## SnPtSe4 (C2/m), sheet, 2 layers
r2SCAN+rVV10 results
electron affinity: 4.93 eV

## germanium telluride, free-standing 2D crystal
PBE results
electron affinity: 3.37 eV

## (11-20)-oriented Cd₂BaCTe surface (P3m1), 4.4 Å thick
PBEsol results
electron affinity: 2.78 eV

## ordered W₀.₅Mo₀.₅Se₂ (Pmma), free-standing 2D crystal, 1L
HSE06@PBE results
electron affinity: 3.27 eV

## (110)-oriented rock-salt magnesium oxide surface, 13.5 Å thick
HSEsol results
electron affinity: 2.32 eV
lab value: MgO (Fm-3m): electron affinity = 1 eV

## SnZrS4, sheet
PBE results
electron affinity: 6.21 eV

## (110)-oriented cubic boron nitride surface, 7.6 Å thick
PBEsol results
electron affinity: 4.26 eV
lab value: BN (cubic, F-43m): electron affinity = -0.3 eV

## (11-20)-oriented HfSiC₂ surface (R3m), 6.6 Å thick
PBE results
electron affinity: 2.97 eV

## ordered SnS₁.₅Se₀.₅, free-standing 2D crystal
r²SCAN results
electron affinity: 5.25 eV

## (11-20)-oriented Al₄P₂AsSb surface (R3m), 10.1 Å thick
r²SCAN results
electron affinity: 4.46 eV

## ordered Sb₂S₂.₅Se₀.₅ (Cm), free-standing 2D crystal, 2 ML
PBE+D3(BJ) results
remark: doubtful
electron affinity: 4.88 eV

## sodium zinc hafnium oxide Na₂ZnHfO₄ (C2/m), (010) face, 7.8 Å thick
PBEsol results
electron affinity: 2.50 eV

## SnBiSbTe4 (R3m), sheet, 2 layers
LDA results
remark: doubtful
electron affinity: 4.52 eV

## (010)-oriented ordered Mg₀.₈Zn₀.₂O surface (Immm), 6.3 Å thick
PBEsol results
electron affinity: 2.27 eV

## Bi₂Sb₂Se₃STe₂ (Pm), free-standing 2D crystal, 2 ML
HSE06+D3(BJ) results
remark: doubtful
electron affinity: 4.60 eV

## magnesium fluoride, (100)-oriented film, ca. 9 Å thick
PBE results
electron affinity: 3.14 eV

## (010)-oriented magnesium metavanadate surface (C2/m), 6.9 Å thick
PBE results
electron affinity: 4.68 eV

## cadmium sulphide, (110)-oriented film, ca. 10 Å thick
PBEsol results
electron affinity: 4.40 eV

## lanthanum yttrium oxide LaY₃O₆ (P3m1), (11-20) face, 5.6 Å thick
r2SCAN+rVV10 results
electron affinity: 1.19 eV

## alpha-germanium selenide (Pnma), free-standing 2D crystal, 2 ML
LDA results
electron affinity: 3.83 eV
lab value: GeSe (Pnma): electron affinity = 4.27 eV (ionisation energy less the band gap)

## Ta3N5, (001) film, about 10 Å thick, with Sb for the outermost Ta
HSE06@PBE results
electron affinity: 4.24 eV

## (11-20)-oriented sodium bismuth sulfide surface (R-3m), 8.1 Å thick
HSE06 results
electron affinity: 2.69 eV

## stibnite antimony sulfide, free-standing 2D crystal, 1L
r2SCAN+rVV10 results
electron affinity: 4.08 eV

## gallium aluminum antimonide GaAl₂Sb₃ (Imm2), (010) face, 6.5 Å thick
LAK results
electron affinity: 4.52 eV

## SnSi3 (Pmn21), (100) surface, 4.0 Å film, hydrogen-capped
HSE06@PBE results
electron affinity: 2.74 eV

## (001)-oriented ordered Hf₀.₅Zr₀.₅O₂ surface (P2₁), 10.4 Å thick
WC results
electron affinity: 0.86 eV

## ZrSn2PtSe8 (P2/m), sheet, 2 layers
LDA results
electron affinity: 5.59 eV

## wurtzite AlN (P63mc), (10-10) surface, 8.1 Å film
r²SCAN results
electron affinity: 2.83 eV
lab value: AlN (wurtzite, P63mc): electron affinity = 1.9 eV (298 K)

## (100)-oriented wurtzite-derived zinc silicon nitride surface, 5.2 Å thick
HSE06@PBE results
electron affinity: 2.87 eV

## gamma-gallium selenide (R3m), free-standing 2D crystal, 4 ML
PBE+D3(BJ) results
remark: doubtful
electron affinity: 4.13 eV
lab value: GaSe (phase not stated): electron affinity = 3.35 eV

## (11-20)-oriented ordered In₀.₅Ga₀.₅P surface (P3m1), 8.0 Å thick
r²SCAN results
electron affinity: 3.68 eV

## Sc3Al2N5 (C2/m), (100) surface, 13.2 Å film
PBE results
electron affinity: 3.11 eV